DFT results

Crystal	Symmetry	System	Theory	Remark	Calculated energy gap [eV]	experiment
rock-salt TaC	Fm-3m	-1% uniaxial strain along [111]	LAK	-	0.00	-
Ca2TaTiO6	P4/mmm	at 2.5 GPa	LDA	-	0.00	-
GeSiO4	Cmmm	uniaxial [100] strain of +1.6%	GW (G₀W₀@PBE)	-	5.43	-
In	I4/mmm	-	WC	-	0.00	band gap = 0 eV (a metal, no gap)
gallium aluminum oxide GaAl3O6	R3	+1.5% equibiaxial strain in (0001), other strain components zero	PBEsol	-	4.75	GaAl3O6 (alloy, R-3c): band gap = 7.88 eV (film, XPS energy-loss onset)
bismuth scandate	R3m	using the BiRuO3 cell parameters	PBE	-	2.43	-
ScBi2FeO6	R3	+1.5% biaxial strain in the (0001) plane	LDA+U	not the ground state	2.11	-
SnGe3SSe3	Pm	+3.6% [010] uniaxial strain, lateral dimensions fixed	HSE06@PBE	-	1.32	-
germanium ditelluride	P3_221	-	HSE06	doubtful: the step to a band edge, which was taken from another method's bands, may not hold here	0.00	GeTe2 (phase not stated): optical gap = 0.84 eV (film, annealed at 60 °C, partly crystallised, Tauc plot)
Sn3S5Se	P3m1	-1% uniaxial strain along [11-20]	PBE0@PBE	-	2.05	-
Li2ClBr	P3m1	(0001)-plane biaxial strain: -1%	B3LYP	-	6.77	-
GeTiO4	F-43m	-	PBEsol	-	4.38	-